Calculated properties

* LaOsSi3 in I4mm: r²SCAN ΔHf -0.7 eV atom⁻¹
* LaThPN4 in P-3m1: r²SCAN theoretical band gap Eg 2.6 eV
* Li3Fe2V3O8 in P-1: r2SCAN+U largest atomic magnetic moment 3.39 Bohr magnetons, spontaneous magnetization 0.16 T, energy of the lowest non-ferromagnetic order relative to the ferromagnetic state -59 meV per magnetic atom
* Al2CrO4 in Imma: r²SCAN largest atomic magnetic moment 3.00 Bohr magnetons, spontaneous magnetization 0.00 T, energy of the lowest non-ferromagnetic order relative to the ferromagnetic state -143.3 meV per magnetic atom
* LiMnCl3 in C2/m: r2SCAN+U theoretical density 2.61 g cm⁻³, energy relative to the most stable decomposition products 32 meV atom⁻¹
* KNi3Se6 in P-31m: r2SCAN+rVV10 theoretical density 4.62 g cm⁻³, energy relative to the most stable decomposition products 39 meV atom⁻¹, energy of cohesion 3.66 eV atom⁻¹, density of states at the Fermi energy 0.42 per eV per atom
* SrZnOsO5 in C2/c: r²SCAN (remark: the magnetic order is undecided) largest atomic magnetic moment 0.85 Bohr magnetons, spontaneous magnetization 0.22 T, modulus of the electron spin polarization P(EF) 100 %, energy of the lowest non-ferromagnetic order relative to the ferromagnetic state 3.7 meV per magnetic atom
* V3O7 in P63/m: PBE+U ΔHf -2.3 eV atom⁻¹; vs experiment: V3O7 (C2/c): formation enthalpy -2327.9 kJ/mol (298 K)
* KGaMo2O8 in P-3: r²SCAN ΔHf -2.2 eV atom⁻¹
* YInTe2 in R-3m: r2SCAN+rVV10 theoretical density 5.73 g cm⁻³, energy relative to the most stable decomposition products 19 meV atom⁻¹, energy of cohesion 4.14 eV atom⁻¹
* Ca3La2Si10 in R-3m: r²SCAN theoretical density 3.27 g cm⁻³, energy of cohesion 4.53 eV atom⁻¹, density of states at the Fermi energy 0.306 per eV per atom
* Cs2Ni2I3Br3 in P63/mmc: r2SCAN+rVV10 largest atomic magnetic moment 1.42 Bohr magnetons, spontaneous magnetization 0.00 T, energy of the lowest non-ferromagnetic order relative to the ferromagnetic state -152 meV per magnetic atom
* GdTl4SbTe2 in I4/mcm: r²SCAN largest atomic magnetic moment 7.06 Bohr magnetons, spontaneous magnetization 0.00 T, modulus of the electron spin polarization P(EF) 0.0 %, energy of the lowest non-ferromagnetic order relative to the ferromagnetic state -7.9 meV per magnetic atom
* CoFeO3 in R-3: GGA-PBE theoretical smallest direct band-gap energy Eg,dir 0.38 eV
* Ca2ScSi2 in P4/mbm: r²SCAN average volume per atom 24 Å³ per atom
* K2MnV2O7 in P-421m: r2SCAN+U theoretical band gap Eg 2.5 eV
* Ti8Co16Ga3Ge4C2 in I4/mmm: r²SCAN average volume per atom 12 Å³ per atom
* manganese dibromide in Pn-3m: r2SCAN+U+rVV10 theoretical band gap Eg 3.7 eV; vs experiment: MnBr2 (P-3m1): band gap 5.1 eV (film, 2 layers, 1.7 K, scanning tunnelling spectroscopy)
* La4MgZnSi4 in P4/m: r2SCAN+rVV10 theoretical density 5.10 g cm⁻³, energy relative to the most stable decomposition products 67 meV atom⁻¹, energy of cohesion 4.65 eV atom⁻¹, density of states at the Fermi energy 0.41 per eV per atom
* α-thorium(IV) chloride: r²SCAN theoretical density 4.54 g cm⁻³, energy relative to the most stable decomposition products -431 meV atom⁻¹, energy of cohesion 4.75 eV atom⁻¹; vs experiment: density 4.64 g/cm³ (tetragonal); ThCl4 (I41/amd): cohesive energy 4.75 eV per atom (heats of formation)
* iron trifluoride in Im-3: HSE largest atomic magnetic moment 4.12 Bohr magnetons, spontaneous magnetization 0.00 T, energy of the lowest non-ferromagnetic order relative to the ferromagnetic state -147 meV per magnetic atom; vs experiment: FeF3 (R-3c): saturation magnetisation 0.004 T (300 K); FeF3 (pyrochlore, Fd-3m): ordered moment 3.32 μB (for Fe, neutron diffraction)
* Cu2PdI4 in I4/m: r2SCAN+rVV10 average volume per atom 30 Å³ per atom
* ordered Ga0.5Al0.5Te in I4/mcm: r²SCAN magnetization M 0.0 μ_B/atom
* SrLaCrO4 in I4mm: r²SCAN ΔHf -3.1 eV atom⁻¹
* KAuTe4 in P2/c: r2SCAN+rVV10 shear modulus μ 5 GPa, elastic modulus 14 GPa
* ZrTaOsIr in Pmmm: GGA-PBE magnetization M 0.0 μ_B/atom
* Ni2Cr2O7 in P-31m: r2SCAN+rVV10 ΔHf -1.6 eV atom⁻¹
* Na3Co3Ge2O10 in Cm, nonmagnetic calculation: r²SCAN ΔHf -1.7 eV atom⁻¹
* Na2CaH4 in Cmmm, gap: G0W0, wavelength: 589, thickness: 500: an independent-particle absorption spectrum (r2SCAN, shifted to G0W0's gap) theoretical optical absorption edge minus bandgap 1.18 eV, polarization anisotropy of the absorption onset 1.79 eV, absorption coefficient at 589 nm 0.00 per μm, theoretical maximum solar cell efficiency for a film 500 nm thick 0.0 %, real part of the complex refractive index at 589 nm 1.65, refractive-index anisotropy at 589 nm 0.045
* Li2EuBe2Si2 in R-3m: r2SCAN+rVV10 (remark: the magnetic order is undecided) magnetization M 0.0 μ_B/atom
* Cs3FeO3 in P-62m: r²SCAN theoretical density 4.80 g cm⁻³, energy of cohesion 3.60 eV atom⁻¹
* K2Mg3SiP4 in C222: r²SCAN theoretical density 2.07 g cm⁻³, energy relative to the most stable decomposition products 29 meV atom⁻¹, energy of cohesion 3.19 eV atom⁻¹